Simulation summary

r2SCAN+D4 gives CrP4 (space group C2/c, No. 15) a volume of 15 Å³ per atom.
As measured, FePt3 (Pm-3m) has a volume of 14.42 Å³/atom (diffraction). r2SCAN+D4 predicts that L12 FePt3 (space group Pm-3m) has a volume of 15 Å³ per atom.
Experimentally, CeAl2 (Fd-3m) has a volume of 21.74 Å³/atom (diffraction). AM05 predicts that cubic Laves phase CeAl2 has a volume of 20 Å³ per atom.
In the lab, MnPtSn (F-43m) shows a volume of 20.47 Å³/atom (diffraction). r²SCAN gives half-Heusler MnPtSn (space group F-43m) a volume of 20 Å³ per atom.
In experiments on VCl3 (R-3), the volume is 22.62 Å³/atom (diffraction). optB86b-vdW predicts that VCl3 (space group R-3) has a volume of 22 Å³ per atom.
In the lab, FeB (Pnma) shows a volume of 8.23 Å³/atom (300 K, diffraction). PBE+D3 predicts that β-FeB (space group Pnma) has a volume of 8 Å³ per atom.
In experiments on CoSe2 (Pa-3), the volume is 16.76 Å³/atom (diffraction). optB88-vdW gives cubic CoSe2 (space group Pa-3, No. 205) a volume of 17 Å³ per atom.
Experiment gives Cd (P63/mmc) a volume of 21.59 Å³/atom (diffraction). r2SCAN0 predicts that hcp Cd has a volume of 22 Å³ per atom.